Simulation summary

LAK predicts that Si2BGe in C2/m (remark: doubtful: a label or description may not fit the structure that was computed) has a density of states N(E) averaged over approximately EF ± 0.2 eV of 0.407 states/eV per atom. DFT-r2SCAN gives Hf2N (dihafnium nitride) in I4_1/amd (+1.6% strain applied along the [110] axis) an a-axis length of 4.466 angstrom, a lattice parameter c of 9.339 angstrom, a crystallographic density Dx of 13.23 g/cc, a mean NN distance of 2.205 angstrom, a shortest center-to-vertex distance in the Hf coordination polyhedron of 2.205 angstrom and a maximum first-shell Hf–neighbour separation r_max of 2.237 angstrom. DFT-HSE06 predicts that AgSeO2F in P2_1/m (using the NaSeO2F cell parameters) has a computed min. direct gap of 4.092 eV and a harmonic average of the effective mass of holes over crystal directions of 3.068 mₑ. HSE06+D3(BJ) predicts that C8H7BrO2 in P-1 (at 8 GPa) (remark: doubtful: the cell isn't fully relaxed) has an atomic volume of 8.0 Å3/atom. In the lab, C8H7BrO2 (P-1) at ambient pressure shows a volume of 10.70 Å³/atom (173 K, diffraction). MACE-MPA-0 (machine-learned potential) predicts that Ag8Ni in I4/mmm (+3% biaxial strain in the (001) plane, other dimensions held) has an E_strain of 15.75 meV/atom and a ⟨σ∥⟩ (tension positive) of 4.449 GPa. DFT-PBEsol gives Ba2In2O5 in Ima2 (+2% uniaxial strain along [010]) (remark: doubtful) a harmonic average of the effective mass of holes over crystal directions of 0.759 mₑ. DFT-r2SCAN gives ordered Si0.5Ge0.375Sn0.125 in Pmm2 (+3% (010) biaxial strain) (remark: without LO-TO splitting) a highest optical phonon frequency at Γ of 391 cm⁻¹. HSE06+D3 gives CO2 (carbon dioxide) in Pnma (at 3 GPa) a b of 4.897 angstrom, a lattice parameter c of 3.509 angstrom, a crystallographic density Dx of 1.974 g/cc, a mean NN distance of 1.161 angstrom, a shortest center-to-vertex distance in the O coordination polyhedron of 1.161 angstrom and a maximum first-shell O–neighbour separation r_max of 1.161 angstrom. Experimentally, CO2 (dry ice, Pa-3) at ambient pressure has a density of 1560 kg/m³. DFT-HSE06 predicts that GaBN2 in R3m has an a-axis length of 2.882 angstrom, a lattice parameter c of 14.24 angstrom, a crystallographic density Dx of 5.276 g/cc and a mean NN distance of 1.646 angstrom. PET-OMat-S (machine-learned potential) gives ordered In0.375Ga0.5Al0.125As in Pm (-1% (010) biaxial strain) an atomic volume of 25.6 Å3/atom. rev-vdW-DF2 gives VPtS3Se in Pm a formation energy of -0.64 eV per atom. HISS predicts that ScRu2 in Fd-3m has a density of states N(E) averaged over approximately EF ± 0.2 eV of 0.457 states/eV per atom, a Hill-averaged shear modulus GH of 48.53 GPa, an aggregate Young's modulus Y (VRH) of 135.5 GPa, an elastic stiffness c11 of 263.2 GPa, an elastic stiffness c12 of 192.9 GPa and an elastic stiffness c44 of 60.22 GPa. M05-2X gives Al2Se5 in C2/m (at 1.5 GPa) a computed E_gap of 4.17 eV. SevenNet-0+D3(BJ) (machine-learned potential) predicts that Sc2CF2 in R-3m ([11-20], [0001] shear strain component = +1.5%) has an E_strain of 0.462 meV/atom and a tangential stress of 0.755 GPa. DFT-r2SCAN predicts that Cd3Pb3S2Se4 in P3m1 has an atomic volume of 32.3 Å3/atom. LAK predicts that ordered Ga0.6Al0.4P0.8Sb0.2 in Cm (remark: doubtful: it includes the strain energy of another functional's geometry) has a formation energy of -0.53 eV per atom.